Computed values

Task: estimate the DFT (PBE) result for 4H-Ag (space group P63/mmc).
Answer: V/N 18.1 Å³/atom
Experimentally, Ag (P63/mmc) has a volume of 18.04 Å³/atom (diffraction).

Task: estimate the DFT (PBEsol) result for a (10-11) slab of titanium(II) oxide (TiO) (thickness: approx. 7 Å).
Answer: DOS within ~0.2 eV of EF 0.545 states/eV per atom

Q: What does DFT (PBEsol) give for a (100)-oriented monoclinic Na3HF2 surface (space group C2/m) (10.0 Å thick film)?
A: The electron affinity is 0.90 eV.

Task: estimate the hybrid DFT (HSE06) result for a 2D form of trigonal platinum disulphide (PtS2) (space group P-3m1) (1 layer thick).
Answer: ionization energy 7.04 eV

Task: estimate the DFT (PBEsol) result for orthorhombic Ga5As4Sb (space group Imm2).
Answer: V/N 24.1 Å³/atom

Task: estimate the r2SCAN+rVV10 result for neutral Sb on the Ge site (SbGe) (site 2 of 2) in trigonal ScGe2SbTe5 (space group P3m1) (36-atom simulation cell, with respect to the elemental phases) (remark: doubtful: it includes the strain energy of another functional's geometry).
Answer: ΔEf 0.58 eV

Task: estimate the DFT (PBEsol) result for orthorhombic In5P2Sb3 (space group Imm2).
Answer: V/N 30.6 Å³/atom

Task: estimate the DFT (PBEsol) result for a (010)-oriented monoclinic hafnium(IV) oxide surface (space group P21/c) (5.2 Å thick film).
Answer: electron affinity 1.85 eV
Measurements on HfO2 (phase not stated) find an electron affinity of 2.5 eV.

Task: estimate the PBE0@PBE result for SnSiO4 (space group I41md).
Answer: calculated band gap Eg 5.01 eV

Task: estimate the DFT (LDA) result for a neutral As interstitial (As_i) in monoclinic Ga4AlAs5 (space group Cm) (periodic cell with 30 atoms).
Answer: largest displacement of a host atom 1.260 Å

Q: What does PET-OMAD-S+D3(BJ) (machine-learned potential) give for monoclinic W2Mo2S7Se (space group Pm)?
A: The shear modulus (VRH average) is 52.44 GPa, the polycrystalline Young's modulus (Hill) is 129.0 GPa and the ν_VRH is 0.230.

Task: estimate the DFT (LDA) result for a (100)-oriented tetragonal SnSi2Ge3 surface (space group I-4m2) (H-capped slab of thickness 8.1 Å).
Answer: ionization energy 4.23 eV